Simulation summary

Within rVV10, a sheet of orthorhombic stannous sulfide (space group Pnma) (1 layer) is found to have a theoretical smallest direct gap of 1.602 eV. Experimentally, bulk SnS (orthorhombic, Pnma) has a smallest direct gap of 1.3 eV.
NiZnGa₄ (100) (space group C2/m) (13.3 Å film) was studied in DFT-LDA (remark: doubtful: it includes the strain energy of another functional's geometry), where its surface energy γ equals 1.01 J/m2.
Within HSE06@PBE, indium monophosphide (110) (8.4 Å film) is found to have a theoretical band gap Eg of 1.83 eV. Measurements on bulk InP (zincblende, F-43m) find a band gap of 1.42 eV.
Within WC, a sheet of MoSeTe (space group R3m) (1 layer) (remark: doubtful) is found to have an ionization potential (IP) of 4.82 eV.
germanium(IV) oxide (space group P6₄22) was studied in DFT (PBE), where its mean atomic volume equals 16.9 Å3/atom. As measured, GeO2 (P42/mnm) has a volume of 9.22 Å³/atom (diffraction).
As at the N position (site 1 of 3) in Ta₂Nb₃N₅ (space group C2) (20% As) was studied in LAK, where its theoretical gap between the highest occupied and lowest unoccupied levels equals 0.000 eV.
The (11-20) surface of Ga3Al2P5 (space group R3m) (7.8 Å film) was studied in PET-OMAD-S (machine-learned potential), where its surface energy γ equals 0.93 J/m2.
As at the C position (site 1 of 3) in Ti₆C₅N (space group C2/m) (1 in 15) was studied in DFT (PBE), where its density of states within about 0.4 eV of the Fermi energy equals 0.225 states/eV per atom.
Within optB88-vdW, Cd₃Zn₃S₅Te (space group P3m1) is found to have a theoretical gap between the highest occupied and lowest unoccupied levels of 0.119 eV.
Sr₂Pb₃ (100) (space group P4/mbm) (12.6 Å film) was studied in DFT (PBE), where its surface energy γ equals 0.47 J/m2.
Within vdW-DF-cx, Ni3Al4 (space group C2/m) (remark: doubtful: it includes the strain energy of another functional's geometry) is found to have a heat of formation of -0.37 eV/atom.
CrMoN₂ (space group P6₃/mmc) was studied in DFT-LDA, where its density of states within about 0.4 eV of the Fermi energy equals 0.608 states/eV per atom.